DFT results

1. CoNi4Cu (space group P4/mmm), (101)-oriented surface, 7.2 Å film: HSE06 hybrid DFT theoretical energy gap 0.0 eV
2. Sc2TaNbGe2 (space group P-4m2): HSEsol theoretical energy gap 0.0 eV
3. Rb2Ni3S4 (space group Fmmm), (110) surface, 5.0 Å film: HISS theoretical energy gap 1.0 eV
4. GeC7 (space group Cm): HSE06 hybrid DFT theoretical energy gap 2.5 eV
5. perovskite YRuO3, (001)-oriented surface, 10.2 Å film: GGA-PBEsol theoretical energy gap 0.0 eV; vs experiment: bulk YRuO3 (Pnma): band gap = 0.07 eV (temperature dependence of resistivity)
6. ordered ZrSe1.5Te0.5 (space group Cm): HSE03 theoretical energy gap 0.2 eV
7. ordered Mg0.25Zn0.75S (space group Cm), (010)-oriented surface, 7.7 Å film: HISS theoretical energy gap 4.4 eV; vs experiment: Mg0.25Zn0.75S (alloy, P63mc): band gap = 3.95 eV (film, 300 K, optical transmission)
8. AgAlSe2 (space group P42/m), (101)-oriented surface, 17.2 Å film: HSEsol theoretical energy gap 3.4 eV; vs experiment: bulk AgAlSe2 (I-42d): band gap = 2.55 eV
9. Hf6ReW2Pt3 (space group Cmmm): HSE06 hybrid DFT theoretical energy gap 0.0 eV
10. Hf5SnSb2 (space group I4/mcm): GGA-PBEsol theoretical energy gap 0.0 eV
11. Pt3Ni (space group Pmmm), (110)-oriented surface, 4.4 Å film: PBEsol+DMFT theoretical energy gap 0.0 eV
12. ordered V2Al2.5Ga0.5 (space group P-1): DFT-LDA theoretical energy gap 0.0 eV
13. MgCd2Se3 (space group Imm2): HSEsol theoretical energy gap 2.0 eV
14. Ni2AgAl3 (space group P4/mmm), (110)-oriented surface, 4.1 Å film: HSE06 hybrid DFT theoretical energy gap 0.0 eV
15. SnSiGe2 (space group Pmc21), (010) surface, 14.2 Å film, hydrogen-capped: vdW-DF2 theoretical energy gap 0.4 eV
16. CaMgZn2Al (space group I-4m2), (100) surface, 10.5 Å film: HSE06 hybrid DFT theoretical energy gap 0.0 eV